r²SCAN run on TlPtF6 in R-3 finished: volume = 13.2 Å³/atom
r²SCAN run on UPtSi in Cmcm finished: volume = 20.0 Å³/atom
r²SCAN run on Zr3IrC in Cmcm finished: shear modulus = 69 GPa, Young's modulus = 183 GPa
HSE06 run on tetragonal Tl₂CdGeTe₄ in I4̄2m, #121 finished: calculated least direct gap = 0.76 eV
r2SCAN+U run on Ba2CrUO6 in Fm-3m finished: density = 7.62 g/cm³
r2SCAN+rVV10 run on Al(OH)3 in P1 finished: volume = 7.3 Å³/atom; vs experimental value: Al(OH)3 (P21/c): volume = 7.39 Å³/atom (diffraction)
r²SCAN run on orthorhombic EuSiO₃ in Cmc2₁, #36 finished: formation energy = -3.14 eV/atom
PBE run on cubic Co₄Be₃B in Im3̄m, #229 finished: formation energy = -0.31 eV/atom
r2SCAN+U run on tetragonal Mn₂Cr₃O₁₀ in P4₂/mnm, #136 (remark: the magnetic order is undecided) finished: largest atomic moment = 2.57 μB, magnetisation = 0.00 T, size of the spin polarisation at Fermi level = 0.0 %, lead of parallel spins over the best other order = -2 meV per magnetic atom
PBEsol run on Ti3Fe2Co2Sn in R-3m finished: volume = 13.0 Å³/atom
r2SCAN+rVV10 run on AgTcF7 in P-1 finished: density = 4.16 g/cm³, energy above competing phases = 27 meV/atom, cohesive energy = 3.75 eV/atom
r²SCAN run on tetragonal RbInSn in P4/nmm, #129 finished: formation energy = -0.31 eV/atom
r²SCAN run on rhombohedral Na₃AgC₄ in R3̄m, #166 finished: formation energy = 0.30 eV/atom
r2SCAN+U run on Sr4Fe3ZrO12 in P4/mbm finished: density = 5.53 g/cm³, energy above competing phases = 17 meV/atom, states at Fermi level = 0.09 per eV per atom
r2SCAN+rVV10 run on MgPo in F-43m finished: density = 5.33 g/cm³, energy above competing phases = -367 meV/atom, cohesive energy = 2.86 eV/atom; vs experimental value: MgPo (NiAs type, P63/mmc): density = 6.7 g/cm³ (calculated from lattice parameters)
r²SCAN run on CsFe2O4 in P-62c finished: largest atomic moment = 3.12 μB, magnetisation = 0.00 T, lead of parallel spins over the best other order = -319 meV per magnetic atom
HSE06 run on orthorhombic Cu₃PS₄ in Pmn2₁, #31 finished: calculated least direct gap = 2.42 eV
r²SCAN run on monoclinic Na₂SrSnI₆ in P2₁/m, #11 finished: net magnetic moment = 0.00 μB/atom
r²SCAN run on rhombohedral Gd₂Th₃C in R3̄m, #166 finished: formation energy = -0.10 eV/atom
r²SCAN run on trigonal Ti₂Hg₄O in P3̄m1, #164 finished: net magnetic moment = 0.00 μB/atom
r²SCAN run on orthorhombic LiAl(CN₂)₂ in Pmma, #51 finished: volume = 9.8 Å³/atom
r²SCAN run on cubic VFe in Pm3̄m, #221 finished: net magnetic moment = 0.40 μB/atom; vs experimental value: saturation moment per atom = 0.49 μB (CuZn type, 0 K, ordered state)
r2SCAN+U run on Sr2CrSbO6 in Fm-3m finished: largest atomic moment = 2.41 μB, magnetisation = 0.00 T, lead of parallel spins over the best other order = -6 meV per magnetic atom; vs experimental value: Sr2CrSbO6 (P-1): ordered moment = 2.368 μB (for Cr, 2 K, neutron powder diffraction)
HSE06 run on HoOI in P4/nmm (remark: 4f levels left out) finished: calculated least direct gap = 4.64 eV